PBEsol run on CuAu-I ordered In0.5Ga0.5As in P-4m2, +1.6% biaxial strain in the (001) plane, other dimensions held (remark: without LO-TO splitting) finished: highest phonon wavenumber at q = 0 (without LO–TO splitting) = 230 1/cm
MACE-MPA-0+D3(BJ) (machine-learned potential) run on Mg3ZnSi4N8 in P1 finished: average volume per atom = 10.5 Å³/atom
AM05 run on TaScO4 in I-4m2, +3% uniaxial strain along [100] finished: CBM effective mass = 0.46 m_e
PBE run on InZnY in Imma, +3% uniaxial strain along [010], other dimensions held finished: density of states within about 0.2 eV of the Fermi energy = 0.814 states/eV per atom, elastic strain energy = 5.270 meV/atom, σ_uniaxial (tensile > 0) = 2.970 GPa
r2SCAN run on B2AlN3 in R3 finished: average volume per atom = 7.4 Å³/atom
GFN1-xTB (tight binding) run on SnTi2WS8 in C2/m, -2% uniaxial strain along [001] finished: average volume per atom = 18.4 Å³/atom
GW (G0W0 from PBE) run on NaCl-type RbH finished: calculated Eg^dir = 5.216 eV [experimental value: optical gap 4.91 eV (at an unstated temperature, by optical transmission)]
LDA run on SnO2 in P42/nmc finished: calculated bandgap energy = 0.75 eV [experimental value: SnO2 (tetragonal): band gap 3.6 eV (bulk value)]
PBE run on Sn2NiCo2S2 in C2/m, -2.25% biaxial strain in the (001) plane finished: total magnetic moment per atom = 0.13 μB per atom
PBEsol run on PbMgS2 in P3m1 finished: formation energy per atom = -0.83 eV/atom
PBE0@PBE run on SnCdMgGeO6 in R3, -3% biaxial strain in the (0001) plane finished: calculated Eg^dir = 4.200 eV
rigid-ion Morse (force field) run on Co3Mg2O5 in I-4m2 finished: compression modulus = 120 GPa